* BiTeI (P3m1, no. 156): r2SCANh lattice constant a 4.386 Å, lattice constant c 7.244 Å; vs observed: a = 4.31, c = 6.83 Å (CdI2 type (C6))
* Mo2BC (Cmcm): RPBE bulk modulus 306 GPa
* TbPO4 (I41/amd, no. 141): revTPSS formation energy -3.06 eV/atom; vs observed: formation enthalpy = -1969 kJ/mol (powder, 298.15 K, oxide-melt solution calorimetry)
* GdAg2 intermetallic (I4/mmm, no. 139): DFT (PBEsol) formation energy -0.29 eV/atom
* cubic Rb2TeI6: B3LYP formation energy -0.83 eV/atom
* chromium boride CrB (Cmcm, no. 63): rVV10 net magnetic moment 0.00 μB/atom
* perovskite LaScO3: PBE0 calculated band gap 6.63 eV; vs observed: band gap = 6.0 eV (onset of optical conductivity)
* RbPSe6 (Pca21, no. 29): revTPSS volume 30.2 Å³/atom; vs observed: volume = 28.92 Å³/atom (293 K, diffraction)